First-principles data

Task: estimate the PET-MAD-S 1.6+D3(BJ) (machine-learned potential) result for TiSn4S8Se2 (space group P3m1, #156).
Answer: shear modulus (Hill average) 22.40 GPa, Young's modulus (Hill average) 56.23 GPa, elastic constant C11 127.3 GPa, elastic constant C12 39.40 GPa, elastic constant C13 12.53 GPa and elastic constant C33 35.55 GPa

Task: estimate the rev-vdW-DF2 result for Pb4CdSeTe4 (space group R3m).
Answer: formation energy -0.42 eV per atom

Q: What does r2SCAN give for NiAs-type nickel selenide (at 2.5 GPa)?
A: The volume is 14.9 Å³ per atom.
In the lab, NiSe (P63/mmc) at ambient pressure shows a volume of 15.51 Å³/atom (diffraction).

Q: What does LDA give for ordered Ta0.25Nb0.75N (space group Pm, #6) (remark: doubtful: it includes the strain energy of another functional's geometry)?
A: The formation energy is -1.09 eV per atom.

Task: estimate the r2SCAN result for Al2TaNbO8 (space group C2, #5).
Answer: density 6.676 g/cm³, mean distance to the nearest neighbour 1.843 Å, lattice constant a 6.322 Å, lattice constant b 10.10 Å, lattice constant c 4.698 Å and β of the conventional cell 130.9 °

Task: estimate the PET-OMAD-S (machine-learned potential) result for Al4Ta3C6 (space group R-3m, #166).
Answer: bulk modulus 221 GPa

Q: What does MACE-MPA-0 (machine-learned potential) give for RuIrNiSi6 (space group P3m1, #156)?
A: The lowest optical phonon at the zone centre (negative if imaginary) is 48.14 cm⁻¹.

Task: estimate the r2SCAN+rVV10 result for PdAuSn6Bi2 (space group C2).
Answer: volume 25.5 Å³ per atom

Task: estimate the r2SCAN result for Sr3ZrHfTiO9 (space group Amm2).
Answer: volume 13.4 Å³ per atom

Task: estimate the PBEsol result for Sc5AlN6 (space group P2/m) (-2% uniaxial strain along [001]).
Answer: lattice constant a 5.434 Å, lattice constant b 3.132 Å, lattice constant c 7.486 Å, density 4.377 g/cm³, mean distance to the nearest neighbour 2.176 Å and shortest distance from N to its first shell of neighbours 2.129 Å

Task: estimate the GFN1-xTB (tight binding) result for Ga5AlP5As (space group Cm, #8).
Answer: volume 23.6 Å³ per atom

Task: estimate the PBE result for ordered TlBr0.5I0.5 (space group P4/mmm, #123).
Answer: volume 42.1 Å³ per atom

Task: estimate the PBEsol result for GeVCSn (space group P3m1, #156) (remark: not the ground state).
Answer: density of states within about 0.2 eV of the Fermi level 0.632 states/eV per atom, mean Fermi velocity 2.863 10⁵ m/s, spin polarisation near the Fermi level -14.31 % and largest spin moment on one atom 1.028 μB

Q: What does PBEsol give for IrV2NbO8 (space group Cmmm, #65)?
A: The volume is 10.4 Å³ per atom.

Task: estimate the PBE0 result for Pb3HfZrTiO9 (space group P3m1, #156) (-1% biaxial strain in the (0001) plane).
Answer: calculated smallest direct gap 4.968 eV

Task: estimate the r2SCAN result for FeZn3Cr8O16 (space group Pmm2).
Answer: largest spin moment on one atom 3.590 μB

Task: estimate the PBE result for AgInO3 (space group R3m, #160).
Answer: formation energy -0.66 eV per atom

Q: What does SevenNet-0 (machine-learned potential) give for lanthanum niobate (space group P-4m2, #115)?
A: The volume is 12.6 Å³ per atom.
As measured, LaNbO4 (C2/c) has a volume of 13.85 Å³/atom (diffraction).

Task: estimate the HSE06 result for KNbO3 (space group Pm-3m).
Answer: calculated smallest direct gap 3.461 eV

Task: estimate the PBEsol result for ScInAl2N4 (space group I-4, #82) (-3% biaxial strain in the (001) plane).
Answer: energy relative to the unstrained cell 13.46 meV/atom and mean in-plane stress, positive in tension -5.963 GPa

Q: What does MACE-MPA-0 (machine-learned potential) give for Mg2Hg3Zn3S8 (space group P3m1, #156) (-2% biaxial strain in the (0001) plane)?
A: The energy relative to the unstrained cell is 5.887 meV/atom and the mean in-plane stress, positive in tension is -2.059 GPa.

Q: What does PET-OMat-S (machine-learned potential) give for ilmenite-type MnNiO3 (remark: not the ground state)?
A: The volume is 9.9 Å³ per atom.

Q: What does PBEsol give for VNbO4 (space group P2_1, #4)?
A: The density of states within about 0.4 eV of the Fermi level is 0.442 states/eV per atom, the spin polarisation near the Fermi level is 70.45 % and the largest spin moment on one atom is 1.295 μB.

Task: estimate the PBE+D3(BJ) result for SnMgSeTe (space group R3m, #160).
Answer: calculated smallest direct gap 0.558 eV